According to HSE06, SnZrBa2O6 (space group #123) has a calculated band gap of 3.38 eV. Experimentally, BaZr0.5Sn0.5O3 (alloy, Pm-3m) has a band gap of 4.2 eV (UV-vis diffuse reflectance at room temperature).
According to HSE06, Al7Ga7YbSiAs16 (space group #5) has a calculated band gap of 0.94 eV.
According to HSE06, AlZrCN (space group #156) has a calculated band gap of 1.52 eV.
According to r²SCAN+rVV10, RuTeS (space group #61) has a calculated band gap of 0.78 eV.
According to r²SCAN, Gd15TiO24 (space group R-3) has a calculated band gap of 0.81 eV.
According to r²SCAN+rVV10, ScSb2 (space group P4/nmm) has a calculated band gap of 0.00 eV.
According to r²SCAN, AuPt5RhNi25Ge30BAs (space group #6) has a calculated band gap of 0.00 eV.
At the G0W0 with spin-orbit coupling level, Al2GaSb3 (space group #9) shows a calculated band gap of 1.54 eV.
According to r²SCAN, Tm3DyO6 (space group #73) (remark: 4f levels left out) has a calculated band gap of 4.55 eV.
According to r²SCAN+U, NiO3H2 (space group #19) has a calculated band gap of 1.62 eV.
According to r²SCAN+D4, Ta4Sb7Se17 (space group #143) has a calculated band gap of 0.00 eV.
According to HSE06, Si4O11B2 (space group #1) has a calculated band gap of 7.77 eV.
At the r²SCAN level, KTa11B4Bi2 (space group #47) shows a calculated band gap of 0.00 eV.
According to HSE06, bismuth orthoborate (BiBO3) (space group #14) has a calculated band gap of 4.43 eV.
At the r²SCAN+U level, Ti3O4 (space group #12) shows a calculated band gap of 0.55 eV.
At the G0W0 with spin-orbit coupling level, CaCs3H5 (space group #71) shows a calculated band gap of 4.88 eV.
At the r²SCAN level, CaGeB2O6 (space group #167) shows a calculated band gap of 5.49 eV.
According to HSE06, Ca20Si8O42C3 (space group #1) has a calculated band gap of 4.21 eV.
At the r²SCAN level, ZnMgO2 (space group #129) shows a calculated band gap of 2.72 eV. Experiment gives Mg0.5Zn0.5O (alloy) a band gap of 4.5 eV (film).
According to r²SCAN+rVV10, AlInSi2Se4S2 (space group #5) has a calculated band gap of 1.62 eV.
At the DD-r²SCANH with spin-orbit coupling level, Zn3MoN4 (space group Pmn21) shows a calculated band gap of 3.58 eV.
According to r²SCAN, Ba3O8 (space group #12) has a calculated band gap of 0.41 eV.
At the DD-RSH-CAM with spin-orbit coupling level, Hf3CO4 (space group R-3m) shows a calculated band gap of 2.18 eV.
At the G0W0 with spin-orbit coupling level, Ag2HgSnTeS3 (space group Cm) shows a calculated band gap of 0.55 eV.
According to r²SCAN, Ir2W (space group #57) has a calculated band gap of 0.00 eV.
According to r²SCAN+rVV10, SnGa3Te4 (space group #12) has a calculated band gap of 0.71 eV.
At the HSE06 level, Li8Ga2As2S3 (space group P-3m1) shows a calculated band gap of 1.72 eV.
According to HSE06, PrNaTe2 (space group #140) (remark: 4f levels left out) has a calculated band gap of 0.50 eV.
According to r²SCAN+D4, HgMo2O7 (space group Cmc21) has a calculated band gap of 1.41 eV.
At the G0W0 with spin-orbit coupling level, Sr3SiN3 (space group #148) shows a calculated band gap of 0.58 eV.
At the HSE06 level, Ni4GeO6 (space group #51) shows a calculated band gap of 2.52 eV.
According to HSE06, scandium vanadate (ScVO4) (space group #62) has a calculated band gap of 4.82 eV. As measured, ScVO4 (I41/amd) has an optical gap of 3.49 eV (77 K, lowest band of the luminescence excitation spectrum).